First-principles data

According to DFT (PBEsol), Mo6NiS8 (R-3) (at 12 GPa) has a lattice constant a of 8.825 Å, a lattice constant c of 10.23 Å, a density of 6.431 g/cm³, a mean distance to the nearest neighbour of 2.314 Å, a shortest distance from S to its first shell of neighbours of 2.132 Å and a longest distance from S to its first shell of neighbours of 2.480 Å. At the DFT (PBEsol) level, Ge5Sn (I-4m2) shows a lattice constant a of 4.119 Å, a lattice constant c of 17.53 Å, a density of 5.381 g/cm³, a mean distance to the nearest neighbour of 2.505 Å, a shortest distance from Sn to its first shell of neighbours of 2.606 Å and a longest distance from Sn to its first shell of neighbours of 2.606 Å. According to DFT (PBEsol), O4RuV (Cmmm) (-1.5% biaxial strain in the (001) plane) has a lattice constant a of 6.422 Å, a lattice constant b of 6.522 Å, a lattice constant c of 2.795 Å, a density of 6.127 g/cm³, a mean distance to the nearest neighbour of 1.887 Å and a shortest distance from V to its first shell of neighbours of 1.869 Å. At the DFT (PBE) level, Au3F6Li2 (C2/m) shows a lattice constant a of 6.138 Å, a lattice constant b of 5.686 Å, a lattice constant c of 9.423 Å, a density of 7.339 g/cm³, a mean distance to the nearest neighbour of 1.941 Å and a β of the conventional cell of 98.52 °. At the DFT (PBE) level, HfS8Ti2Zr (Cmm2) (+1% biaxial strain in the (001) plane) shows a lattice constant a of 8.580 Å, a lattice constant b of 8.590 Å, a lattice constant c of 7.090 Å, a density of 3.953 g/cm³, a mean distance to the nearest neighbour of 2.397 Å and a shortest distance from S to its first shell of neighbours of 2.325 Å. At the DFT (PBE) level, LuFe2Ga (Pnma) shows a lattice constant a of 7.125 Å, a lattice constant b of 6.889 Å and a lattice constant c of 5.361 Å. According to r2SCAN meta-GGA, Sr2HfNbO6 (P4/mmm) (at 3 GPa) has a lattice constant a of 4.054 Å, a lattice constant c of 8.124 Å, a density of 6.747 g/cm³, a mean distance to the nearest neighbour of 2.187 Å, a shortest distance from O to its first shell of neighbours of 2.006 Å and a longest distance from O to its first shell of neighbours of 2.057 Å. At the DFT (PBEsol) level, ordered In0.8Al0.2Sb (Imm2) (at 1 GPa) shows a lattice constant a of 4.542 Å, a lattice constant b of 22.63 Å, a lattice constant c of 6.379 Å, a density of 5.547 g/cm³, a mean distance to the nearest neighbour of 2.741 Å and a shortest distance from In to its first shell of neighbours of 2.792 Å. At the PBE+U level, Li2BiCoO4 (Cm) shows a lattice constant a of 20.19 Å, a lattice constant b of 3.199 Å, a lattice constant c of 5.617 Å and a β of the conventional cell of 97.10 °. According to DFT (PBEsol), ordered Ta0.25Nb0.75Se2 (P2/m) (+0.75% uniaxial strain along [100]) has a lattice constant a of 5.786 Å, a lattice constant b of 3.396 Å, a lattice constant c of 13.02 Å, a density of 7.087 g/cm³, a mean distance to the nearest neighbour of 2.548 Å and a shortest distance from Nb to its first shell of neighbours of 2.547 Å. At the DFT (PBEsol) level, AsMnSbV (P3m1) (at 4 GPa) shows a lattice constant a of 3.574 Å, a lattice constant c of 5.930 Å, a density of 7.660 g/cm³, a mean distance to the nearest neighbour of 2.486 Å, a shortest distance from Sb to its first shell of neighbours of 2.586 Å and a longest distance from Sb to its first shell of neighbours of 2.662 Å. According to DFT (PBEsol), AlGaIn2O6 (R3) has a lattice constant a of 5.236 Å, a lattice constant c of 13.76 Å, a density of 6.441 g/cm³, a mean distance to the nearest neighbour of 1.977 Å, a shortest distance from Al to its first shell of neighbours of 1.931 Å and a longest distance from Al to its first shell of neighbours of 1.966 Å. At the r2SCAN meta-GGA level, tetragonal K2SnCl6 (P4/mnc) shows a lattice constant a of 6.973 Å, a lattice constant c of 10.32 Å, a density of 2.711 g/cm³, a mean distance to the nearest neighbour of 2.631 Å, a shortest distance from Sn to its first shell of neighbours of 2.442 Å and a longest distance from Sn to its first shell of neighbours of 2.456 Å. Measurements on it find a = 7.058, c = 9.978 Å (diffraction). Measurements on K2SnCl6 (Fm-3m) find a density of 2.687 g/cm³ (specific gravity). At the DFT (PBE) level, Ge5Lu2NiRh2 (Ibam) shows a lattice constant a of 10.07 Å, a lattice constant b of 11.71 Å and a lattice constant c of 5.880 Å. According to r2SCAN meta-GGA, lonsdaleite-type elemental tin (started as P63/mmc) has a lattice constant a of 4.630 Å, a lattice constant c of 7.625 Å, a density of 5.569 g/cm³, a mean distance to the nearest neighbour of 2.840 Å and a shortest distance from Sn to another atom of 2.840 Å. In the lab, Sn (white tin, I41/amd) shows a density of 7.29 g/cm³ (288 K). At the DFT (PBE) level, Li2Au3Cl6 (C2/m) (at 3 GPa) shows a lattice constant a of 7.733 Å, a lattice constant b of 6.665 Å, a lattice constant c of 8.996 Å, a density of 5.878 g/cm³, a mean distance to the nearest neighbour of 2.392 Å and a shortest distance from Au to its first shell of neighbours of 2.338 Å. At the DFT (PBEsol) level, GaAl3N4 (C2/m) (-1% biaxial strain in the (001) plane) shows a lattice constant a of 10.20 Å, a lattice constant b of 3.270 Å, a lattice constant c of 10.30 Å, a density of 4.304 g/cm³, a mean distance to the nearest neighbour of 1.899 Å and a shortest distance from Ga to its first shell of neighbours of 1.916 Å. At the DFT (PBEsol) level, CoF4Na (Cmmm) (-1.5% biaxial strain in the (001) plane) shows a lattice constant a of 6.788 Å, a lattice constant b of 7.021 Å, a lattice constant c of 3.153 Å, a density of 3.490 g/cm³, a mean distance to the nearest neighbour of 1.951 Å and a shortest distance from F to its first shell of neighbours of 1.820 Å. At the DFT (PBE) level, In2AlPAs2 (Cm) (at 2 GPa) shows a lattice constant a of 13.78 Å, a lattice constant b of 4.165 Å, a lattice constant c of 5.894 Å, a density of 4.746 g/cm³, a mean distance to the nearest neighbour of 2.460 Å and a shortest distance from Al to its first shell of neighbours of 2.355 Å. According to DFT (PBEsol), ordered NiSi0.125Ge0.875 (Pm) has a lattice constant a of 5.319 Å, a lattice constant b of 3.415 Å, a lattice constant c of 11.42 Å, a density of 8.052 g/cm³, a mean distance to the nearest neighbour of 2.318 Å and a β of the conventional cell of 90.04 °. At the DFT (PBEsol) level, LaPt2Si (R-3m) shows a lattice constant a of 4.194 Å, a lattice constant c of 15.67 Å, a density of 11.62 g/cm³ and a mean distance to the nearest neighbour of 2.660 Å. According to DFT (PBE), AlGaInO6Sc (R3) (+1.5% biaxial strain in the (0001) plane) has a lattice constant a of 5.295 Å, a lattice constant c of 13.60 Å, a density of 5.319 g/cm³, a mean distance to the nearest neighbour of 1.981 Å, a shortest distance from Sc to its first shell of neighbours of 2.104 Å and a longest distance from Sc to its first shell of neighbours of 2.198 Å. According to DFT (PBE), Mo3C2P (R32) (-1% biaxial strain in the (0001) plane) has a lattice constant a of 5.226 Å, a lattice constant c of 8.897 Å, a density of 8.116 g/cm³, a mean distance to the nearest neighbour of 2.244 Å, a shortest distance from P to its first shell of neighbours of 2.325 Å and a longest distance from P to its first shell of neighbours of 2.325 Å. According to DFT (PBE), B4Ho4Ni13 (Cmmm) has a lattice constant a of 11.91 Å, a lattice constant b of 12.11 Å and a lattice constant c of 3.871 Å. At the DFT (PBEsol) level, Co6Ge5SiZr (P6mm) (at 10 GPa) shows a lattice constant a of 4.885 Å, a lattice constant c of 7.607 Å, a density of 8.831 g/cm³, a mean distance to the nearest neighbour of 2.388 Å, a shortest distance from Co to its first shell of neighbours of 2.361 Å and a longest distance from Co to its first shell of neighbours of 2.552 Å. According to r2SCAN meta-GGA, Pb2SeTe (P4mm) has a lattice constant a of 4.502 Å, a lattice constant c of 6.454 Å, a density of 7.882 g/cm³, a mean distance to the nearest neighbour of 3.030 Å, a shortest distance from Te to its first shell of neighbours of 3.143 Å and a longest distance from Te to its first shell of neighbours of 3.312 Å. According to r2SCAN meta-GGA, ordered Mg0.2Zn0.8O (Imm2) (+1.2% uniaxial strain along [010]) has a lattice constant a of 3.237 Å, a lattice constant b of 16.32 Å, a lattice constant c of 4.499 Å, a density of 5.113 g/cm³, a mean distance to the nearest neighbour of 1.971 Å and a shortest distance from O to its first shell of neighbours of 1.957 Å. According to DFT (PBEsol), AlBGa2P4 (Pm) has a lattice constant a of 6.100 Å, a lattice constant b of 3.654 Å, a lattice constant c of 6.396 Å, a density of 3.508 g/cm³, a mean distance to the nearest neighbour of 2.168 Å and a β of the conventional cell of 90.15 °. According to DFT (PBE), paraelectric lithium metaniobate (at 20 GPa) has a lattice constant a of 5.051 Å, a lattice constant c of 13.26 Å, a density of 5.029 g/cm³, a mean distance to the nearest neighbour of 1.863 Å, a shortest distance from Nb to its first shell of neighbours of 1.953 Å and a longest distance from Nb to its first shell of neighbours of 1.953 Å. Experimentally, LiNbO3 (R-3c) at ambient pressure has a = 5.138, c = 13.499 Å (diffraction). Experimentally, LiNbO3 (R3c) at ambient pressure has a density of 4.64 g/cm³ (298 K). At the DFT (PBEsol) level, LaAlO3 (lanthanum aluminum oxide) (Imma) shows a lattice constant a of 5.339 Å, a lattice constant b of 7.539 Å, a lattice constant c of 5.362 Å, a density of 6.583 g/cm³, a mean distance to the nearest neighbour of 2.010 Å and a shortest distance from La to its first shell of neighbours of 2.451 Å. When LaAlO3 (rhombohedral perovskite, R-3c) is measured, the density is 6.51 g/cm³. According to DFT (PBEsol), AgBr2F3Na4 (Immm) has a lattice constant a of 3.593 Å, a lattice constant b of 5.468 Å, a lattice constant c of 18.57 Å, a density of 3.793 g/cm³, a mean distance to the nearest neighbour of 2.453 Å and a shortest distance from Br to its first shell of neighbours of 2.768 Å. At the DFT (PBEsol) level, MgGaAlO4 (Imma) (+3% biaxial strain in the (001) plane) shows a lattice constant a of 5.954 Å, a lattice constant b of 6.034 Å, a lattice constant c of 7.956 Å, a density of 4.300 g/cm³, a mean distance to the nearest neighbour of 1.943 Å and a shortest distance from Al to its first shell of neighbours of 1.902 Å.